Formula	Space group	System	Theory	Remark	Result	experiment
TiGeO4	Pmmm	uniaxial [100] strain of -2%	PBE	-	first-shell Ge bond distance (max.) 2.011 Å; average Poisson strain 0.702 %	-
LuCu4Al8	I4/mmm	+0.5% biaxial strain in the (001) plane	r²SCAN	-	N(E) within ~0.4 eV of EF 0.243 states/eV per atom; strain energy 0.474 meV/atom; ⟨σ∥⟩ (tension positive) 1.264 GPa	-
VSnS2Se2	P3m1	biaxially strained by +1.6% in the (0001) plane	LDA	-	atomic volume 21 Å³ per atom	-
Ni3C	Pnma	-	LDA	doubtful	atomic volume 9 Å³ per atom	-
NiCoAl2	P4/mmm	-	PBE	-	atomic volume 12 Å³ per atom	-
ordered Sc0.5In0.5N	R-3m	-	PBEsol	-	formation energy per atom -0.9 eV per atom	-
ordered NiSi0.25Ge0.75	R3	-	PBE	-	formation energy per atom -0.2 eV per atom	-
Ti3W4	Fmmm	uniaxial [001] strain of +0.8%	PBE	-	unit cell dimension a 3.158 Å; lattice parameter b 4.544 Å; unit cell dimension c 32.06 Å; density 12.69 g/cm3; mean nearest-neighbour (NN) spacing 2.743 Å; shortest bond length from Ti to its first coordination sphere 2.750 Å	-
LaHfNO2	Pmma	at 3 GPa	PBE0@PBE	-	calculated Eg (direct) 3.195 eV	LaHfNO2 (Pnma) at ambient pressure: band gap = 3.35 eV
rock-salt NaF	-	biaxially strained by +0.75% in the (111) plane	PET-OMat-S (machine-learned potential)	-	atomic volume 13 Å³ per atom	unstrained NaF (Fm-3m): volume = 12.44 Å³/atom (303 K, diffraction)
rock-salt ScN	-	shear strain of +2.25% between the [001] and [110] directions	PBEsol	-	strain energy 3.035 meV/atom; stress in shear 3.877 GPa	-
MoNbS4	P-6m2	biaxially strained by +1.2% in the (0001) plane	LDA	-	atomic volume 18 Å³ per atom	-
ordered Sn0.25Si0.75C	P-43m	at 4 GPa	PET-OMat-S (machine-learned potential)	-	atomic volume 12 Å³ per atom	-
CaLu2ZrCu4	R-3m	-	MACE-MPA-0 (machine-learned potential)	without LO-TO splitting	highest phonon wavenumber at q = 0 (without LO–TO splitting) 183 1/cm	-
Ge2Sn9C	P3m1	-	GFN1-xTB (tight binding)	-	lowest optical-branch frequency at the BZ center (negative for an imaginary mode) -249.8 1/cm	-
AgCrSeTe	R3m	-	LDA	-	lowest optical-branch frequency at the BZ center (negative for an imaginary mode) 56.03 1/cm	-